DFT results

Ti₄Cu₂Co [R3̄m] was studied in HISS, where its theoretical energy band gap equals 0.00 eV.
CuRu [Pm3̄m] was studied in HSE06 hybrid DFT, where its theoretical energy band gap equals 0.00 eV.
In7N3Sb2As2 [P1] (at 1.5 GPa) was studied in HSE06 hybrid DFT, where its theoretical energy band gap equals 0.00 eV.
In experiments on MoTe2 (P63/mmc), the band gap is 1.0 eV (indirect, bulk). 2H-MoTe₂ [P6₃/mmc] was studied in HISS, where its theoretical energy band gap equals 1.23 eV.
Within GW (G0W0@HSE06), B₄BiAsSb₂ [Amm2] (-0.8% (001) biaxial strain) is found to have a theoretical energy band gap of 1.01 eV.
ZnSiSbP [I2₁2₁2₁] (at the lattice parameters of ZnSiSbAs) was studied in HSE06 hybrid DFT, where its theoretical energy band gap equals 1.08 eV.
Li2MgZrSeS3 [Pm] was studied in DFT (PBEsol), where its theoretical energy band gap equals 0.56 eV.
Within rSCAN, Cu₆HfSb [P4/mmm] is found to have a theoretical energy band gap of 0.00 eV.
Al₃Zn₃Ti₂ [Pmmm] was studied in HSE06 hybrid DFT, where its theoretical energy band gap equals 0.00 eV.
Within GW (G0W0@r2SCAN), MgB₂GeO₆ [R3̄] (shear strain of +3% between the [11̄00] and [0001] directions) is found to have a theoretical energy band gap of 7.62 eV.
ordered CuGa₀.₅In₀.₅O₂ [P3̄m1] was studied in HSE06 hybrid DFT, where its theoretical energy band gap equals 1.85 eV.
Within r2SCAN meta-GGA, MoTa₇ [C2/m] is found to have a theoretical energy band gap of 0.00 eV.
Experimentally, ZrBaO3 (Pm-3m) has a band gap of 4.93 eV (powder, diffuse reflectance). Within DFT (PBEsol), cubic perovskite ZrBaO₃ is found to have a theoretical energy band gap of 3.16 eV.
Cd₃MnMg₄S₄Te₄ [Cm] (+1.5% uniaxial deformation along [010]) was studied in TPSSh, where its theoretical energy band gap equals 2.13 eV.
Within HSE06 hybrid DFT, ZrVS2 [Pmma] is found to have a theoretical energy band gap of 0.00 eV.
Within DFT (PBEsol), ordered Mg₀.₂Cd₀.₄Hg₀.₄Te [Imm2] (+3% (001) biaxial strain) (remark: doubtful: the gap is so narrow that the bands may be crossed or inverted) is found to have a theoretical energy band gap of 0.13 eV.
Within HSE06 hybrid DFT, SnIn₃Sc₃Se₈ [R3̄m] (P = 1 GPa) is found to have a theoretical energy band gap of 0.00 eV.
Within sX-LDA, MgFe₂MnN [P4/mmm] (-1% (001) biaxial strain) is found to have a theoretical energy band gap of 0.00 eV.
Within HISS, Ag2AuSb4 [C2/m] (+1% biaxial strain in the (001) plane) is found to have a theoretical energy band gap of 0.00 eV.
Within DFT (PBEsol), ZrPtGe2 [P4/nmm] is found to have a theoretical energy band gap of 0.00 eV.
Within DFT-LDA, NbAlC₂ [P4/mmm] is found to have a theoretical energy band gap of 0.00 eV.
Within HSE06 hybrid DFT, ZnCdGeSe₄ [I4̄] is found to have a theoretical energy band gap of 1.89 eV.
TaWCo3Al3 [Pmm2] was studied in HSE06 hybrid DFT, where its theoretical energy band gap equals 0.00 eV.
Experiment gives GaNb4S8 (cubic lacunar spinel, F-43m) at ambient pressure a band gap of 0.13 eV (single crystal, 300 K, infrared reflectivity). lacunar spinel GaNb₄S₈ (P = 8 GPa) was studied in r2SCAN meta-GGA, where its theoretical energy band gap equals 0.00 eV.